AlMg (space group R-3m, #166), -3% strain along the [1-100] axis, no transverse cell relaxation by DFT-PBEsol => lowest zone-center optical phonon frequency (negative if imaginary) 153.5 cm-1
eitelite MgNa2C2O6 by DFT-r2SCAN => lowest zone-center optical phonon frequency (negative if imaginary) 108.2 cm-1, mean electronic dielectric constant ε∞ 2.413, long-wavelength index of refraction (isotropic average) 1.553, birefringence (ne − no) -0.149 [experiment: refractive index = 1.45 (at 589 nm, along c)]
Ni3Au2Ag3Sn4 (space group P2/m) by SevenNet-0 (machine-learned potential) => lowest zone-center optical phonon frequency (negative if imaginary) -50.45 cm-1
CuAu-I ordered InGaAs2 (space group P-4m2), -1.5% biaxial strain in the (001) plane by DFT-PBE => lowest zone-center optical phonon frequency (negative if imaginary) 56.85 cm-1
lithium indate (space group P4_12_12, #92) by DFT-PBEsol => lowest zone-center optical phonon frequency (negative if imaginary) 44.75 cm-1, mean electronic dielectric constant ε∞ 3.901, long-wavelength index of refraction (isotropic average) 1.975
AgTh2 (space group I4/mcm, #140) by DFT-PBEsol => lowest zone-center optical phonon frequency (negative if imaginary) 58.66 cm-1
chalcopyrite magnesium silicon nitride, uniaxial [110] strain of +2% by DFT-PBEsol => lowest zone-center optical phonon frequency (negative if imaginary) 279.0 cm-1
In3GaTe4 (space group I-42m) by DFT-r2SCAN => lowest zone-center optical phonon frequency (negative if imaginary) -34.28 cm-1
rutile magnesium difluoride by PET-OMat-S (machine-learned potential) => lowest zone-center optical phonon frequency (negative if imaginary) -37.39 cm-1
Zn3HgS4 (space group P-4m2, #115) by DFT-PBEsol => lowest zone-center optical phonon frequency (negative if imaginary) 32.78 cm-1
SC16 GaAs (space group Pa-3), at 4 GPa by DFT-PBEsol (remark: doubtful) => lowest zone-center optical phonon frequency (negative if imaginary) 64.11 cm-1
Al3CuPt (space group P3m1, #156) by EAM (force field) (remark: doubtful: it relaxed to a cell whose proportions differ from the given one's by over 8%) => lowest zone-center optical phonon frequency (negative if imaginary) 61.62 cm-1
Tl2BC2 (space group I4/mmm, #139) by DFT-PBEsol => lowest zone-center optical phonon frequency (negative if imaginary) 55.82 cm-1
Ga3In3LuMg (space group P-4m2, #115) by PET-OMat-S (machine-learned potential) => lowest zone-center optical phonon frequency (negative if imaginary) 52.41 cm-1
GeTaCSn (space group P3m1, #156) by PET-OMAD-S (machine-learned potential) => lowest zone-center optical phonon frequency (negative if imaginary) 55.02 cm-1
dimagnesium silicate (space group P-3m1, #164), under biaxial strain of +3% in the (10-10) plane by r2SCAN+D3(BJ) => lowest zone-center optical phonon frequency (negative if imaginary) 143.5 cm-1
caesium hexafluorobismuthate (space group R-3, #148) by DFT-PBE (remark: doubtful) => lowest zone-center optical phonon frequency (negative if imaginary) 32.99 cm-1
Ag3Cu3Sn2 (space group Pm) by PET-OMAD-S (machine-learned potential) => lowest zone-center optical phonon frequency (negative if imaginary) 63.49 cm-1
Co3Ir (space group Pm-3m, #221) by DFT-PBEsol (remark: doubtful) => lowest zone-center optical phonon frequency (negative if imaginary) 144.1 cm-1
Al2NP (space group R3m, #160) by MACE-MPA-0 (machine-learned potential) => lowest zone-center optical phonon frequency (negative if imaginary) 157.7 cm-1
ZnCdO2 (space group R3m, #160), under biaxial strain of +1% in the (11-20) plane by SevenNet-l3i5+D3(BJ) (machine-learned potential) => lowest zone-center optical phonon frequency (negative if imaginary) 61.38 cm-1
AlVLa2O6 (space group P4/mmm, #123) by PET-OMat-S (machine-learned potential) => lowest zone-center optical phonon frequency (negative if imaginary) 35.45 cm-1
TiZrCN (space group P4/mmm), -1.5% uniaxial strain along [100] by DFT-r2SCAN => lowest zone-center optical phonon frequency (negative if imaginary) 235.1 cm-1
CuPt-ordered AlInP2 (space group R3m, #160) by DFT-PBEsol => lowest zone-center optical phonon frequency (negative if imaginary) 75.27 cm-1